Simulation summary

Formula & Space group & Case & Functional & Remark & Result & experimental value \\
\hline
Ta$_{5}$Mo$_{2}$ & C2/m, monoclinic & - & HSE & without LO-TO splitting & ω$_{max}$(Γ) 232 cm^-1 & - \\
BaCaMn4As4 & Pm & - & PBEsol+DMFT & - & largest local d moment surviving at long times in the paramagnet 3.138 Bohr magnetons; largest instantaneous d-shell magnetic moment 3.393 Bohr magnetons & - \\
Ge$_{3}$Si$_{3}$N$_{8}$ & R3, rhombohedral & uniaxially strained by +3% along [0001] & evGW@r2SCAN & - & calculated electronic band gap 5.13 eV & - \\
Pb$_{4}$GeSTe$_{4}$ & I4mm, tetragonal & - & PET-OMat-S (machine-learned potential) & - & formation enthalpy -0.33 eV atom⁻¹ & - \\
YSb2O4Cl & P4/mmm & - & LAK & - & formation enthalpy -2.32 eV atom⁻¹ & - \\
Zn$_{6}$IrPt & P4/mmm, tetragonal & - & TM & - & calculated electronic band gap 0.00 eV & - \\
Ag7Al & Pmmm & - & GFN1-xTB (tight binding) & doubtful: it relaxed to a cell whose proportions differ from the given one's by over 8% & volume 18.5 Å³ per atom & - \\
CaAu$_{2}$ & P6/mmm, hexagonal & - & r²SCAN & doubtful & average electron speed at the Fermi level 9.182 10⁵ m/s & - \\
Ag$_{2}$SbGaSe$_{4}$ & Fmm2, orthorhombic & - & M06 & - & calculated electronic band gap 1.55 eV & - \\
indium nitride & P4$_{2}$/mnm, tetragonal & under biaxial strain of -0.5% in the (001) plane & GFN1-xTB (tight binding) & - & total energy per atom referenced to zero strain 0.272 meV per atom; mean in-plane normal stress in the tension-positive convention -0.494 GPa & - \\
C5H5FBrN & P21/m & at 6 GPa & r2SCAN+D4 & - & average electron effective mass 1.24 mₑ & - \\
CaSiS$_{3}$ & Pm-3m, cubic & - & HISS & - & mean density of states in a window of roughly ±0.2 eV centred on E$_{F}$ 0.289 states/eV per atom; Hill shear modulus 47.08 GPa; VRH Young's modulus 119.5 GPa; C$_{11}$ 135.2 GPa; C$_{12}$ 61.54 GPa; C$_{44}$ 55.46 GPa & - \\
RuPd$_{5}$ & C2/m, monoclinic & - & LAK & - & mean density of states in a window of roughly ±0.2 eV centred on E$_{F}$ 1.488 states/eV per atom & - \\
Ni$_{3}$AlSn$_{2}$ & P4/mmm, tetragonal & pressure: 2.5 GPa & GGA-PBEsol & - & volume 14.0 Å³ per atom & - \\
Sr2Ge3Se8 & C2/m & - & HSE & - & calculated minimum vertical band gap 0.615 eV & - \\
wurtzite mercury selenide & - & - & HSE & doubtful: it includes the strain energy of another functional's geometry & energy relative to the rock-salt phase -212.3 meV per atom & - \\
HgZn4Se2Te3 & R3m & - & r²SCAN & - & calculated minimum vertical band gap 0.208 eV & - \\
MnZn$_{2}$InN & P4/mmm, tetragonal & - & HSE & - & calculated electronic band gap 0.00 eV & - \\
Pb$_{2}$La$_{2}$ZnW$_{2}$O$_{12}$ & R-3, rhombohedral & - & HSE03 & - & calculated electronic band gap 3.84 eV & - \\
IrBiS & P2$_{1}$3, cubic & uniaxially strained by -3.6% along [001] & GGA-PBEsol & - & average electron effective mass 0.39 mₑ & - \\
TiFeGa & I4mm & - & PET-OMat-S (machine-learned potential) & - & volume 13.9 Å³ per atom & - \\
Ag$_{4}$SiGeSe$_{2}$Te$_{4}$ & Cm, monoclinic & - & GGA-PBEsol & doubtful: the gap is so narrow that the bands may be crossed or inverted & calculated electronic band gap 0.03 eV & - \\
Mg$_{4}$Li$_{3}$Ge & R-3m, rhombohedral & - & PET-MAD-S 1.6 (machine-learned potential) & - & C$_{44}$ 14.81 GPa; Poisson's ratio ν$_{H}$ in the Hill approximation 0.355; v$_{L}$ (polycrystal) 4.778 km/s; isotropic aggregate V$_{S}$ 2.267 km/s; θ$_{D}$^el 284.2 K & - \\
strontium trisulfide & Aea2, orthorhombic & under biaxial strain of -1.2% in the (001) plane & vdW-DF3-opt1 & - & average electron effective mass 0.71 mₑ & - \\
In2SnSe & Pmn21 & - & GGA-PBEsol & - & volume 32.5 Å³ per atom & - \\
C$_{4}$Br$_{4}$S$_{3}$ & P-1, triclinic & pressure: 1 GPa & DD-r2SCANH & - & calculated electronic band gap 3.31 eV & - \\
Pd$_{5}$PbAs & P4/mmm, tetragonal & - & r²SCAN & - & mean density of states in a window of roughly ±0.2 eV centred on E$_{F}$ 0.444 states/eV per atom & - \\
Ti$_{4}$SnC$_{2}$Se & P-6m2, hexagonal & pressure: 20 GPa & r²SCAN & - & dilatation ΔV/V -9.821 % & - \\
cuprous ferrite & C2/m, monoclinic & - & GGA-PBEsol & - & ρ 5.754 g cm⁻³; mean distance to the closest neighbouring atom 1.857 angstrom; lattice constant a 5.283 angstrom; b lattice parameter 2.910 angstrom; lattice parameter c 5.961 angstrom; ∠(a, c) of the conventional cell 107.5 degrees & b = 3.04 Å (4 K, neutron powder diffraction, on the paper's own axes); CuFeO2 (delafossite, R-3m): density 5.41 g/cm³ \\
KMg$_{4}$Bi$_{3}$ & R-3m, rhombohedral & - & HSE & - & calculated electronic band gap 0.47 eV & - \\
PtAuBi2 & P-3m1 & - & WC & - & mean density of states in a window of roughly ±0.2 eV centred on E$_{F}$ 0.452 states/eV per atom; average electron speed at the Fermi level 6.577 10⁵ m/s & - \\
PdPt$_{6}$Au$_{2}$In$_{3}$ & P3m1, trigonal & - & MACE-MPA-0 (machine-learned potential) & - & lowest zone-center optical phonon frequency (negative if imaginary) 27.74 cm^-1 & - \\